Ni3In2Ge (space group P-6m2) by r2SCAN → formation energy from the elements -0.2 eV atom⁻¹
Yb3Ag11 (space group Amm2, no. 38) by r2SCAN → G 20 GPa
LiCaYN2 (space group P3m1, no. 156) by GW (G0W0 from r2SCAN) → calculated band gap E_g 3.0 eV
Li2PdI6 (space group C2/m, no. 12) by r2SCAN+rVV10 → calculated band gap E_g 0.8 eV
Li2MgPd3 (space group P-3m1, no. 164) by r2SCAN → formation energy from the elements -0.4 eV atom⁻¹
cubic CaMoO3 by r2SCAN → calculated density 4.99 g/cm3, ΔE vs. competing phases 125 meV per atom, atomisation energy per atom 5.77 eV atom⁻¹, D(E_F) 0.26 per eV per atom [experiment: CaMoO3 (perovskite type, Pnma): density 5.171 g/cm³ (X-ray cell volume)]
Na2Dy3O(BO3)3 (space group P1) by PBEsol (remark: 4f moments left out) → magnetization M 0.0 μ_B/atom
NaBiS2 (space group Cccm) by HSE06 → calculated band gap E_g 1.4 eV [experiment: NaBiS2 (alloy, Fm-3m): band gap 1.4 eV (nanostructure, optical absorption)]
AlVO4 (space group F-43m, no. 216) by PBE0 → calculated smallest direct band-gap energy E_g,dir 6.08 eV, calculated density 1.90 g/cm3
NaLaSn2S4 (space group I-4m2), gap: own, wavelength: 589, thickness: 500 by r2SCAN with independent particles and r2SCAN+rVV10's gap → independent-particle electronic dielectric constant 14.33
LiBaP (space group P4/nmm, no. 129) by an independent-particle absorption spectrum (r2SCAN+rVV10, shifted to HSE06's gap) → theoretical maximum solar cell efficiency for a film 100 nm thick 16.4 %, birefringence at 589 nm 0.006, n at 589 nm 3.12, calculated optical absorption edge minus bandgap 0.00 eV
Ba2Ag2Te3 (space group R-3m, no. 166) by DD-RSH-CAM with spin-orbit coupling → calculated bandgap difference (lowest direct − fundamental, DD-RSH-CAM) 0.27 eV
Sb2Te3 (space group P-3m1, no. 164) by r2SCAN+rVV10 → magnetization M 0.0 μ_B/atom
tetragonal RbCaF3 by HSE06 (remark: without LO-TO splitting) → highest-frequency Γ mode without LO–TO splitting 450 cm^-1
AcBiTe (space group I4/mmm, no. 139) by r2SCAN → solar absorption efficiency of a flat surface 52 %, visible light transmission (VLT) at 200 nm film thickness 4 %, intermediate principal plasma energy normalized to the largest 1
Ba2AlNbO6 (space group Fm-3m, no. 225), temperature: 600, bands: hse06, doping: 21 by Boltzmann transport at a constant relaxation time (r2SCAN's bands fitted to HSE06's, with spin-orbit coupling) → S (p-type, 10²¹ cm⁻³, 600 K, constant τ) 224 μV/K, hole transport effective mass at 600 K and a carrier density of 10²¹ cm⁻³ 2.01 mₑ, Fermi surface complexity factor at a hole concentration of 10²¹ cm⁻³ and 600 K 5.0, p-type power factor maximised over carrier concentration at 600 K for a 10 fs scattering time 70.1 μW/(cm K²), doping-optimized p-type power factor along the most favorable axis at 600 K for a 10 fs scattering time 70.1 μW/(cm K²), best-to-worst-axis S²σ ratio at 600 K, at the hole concentration that maximizes the best-axis S²σ 1.0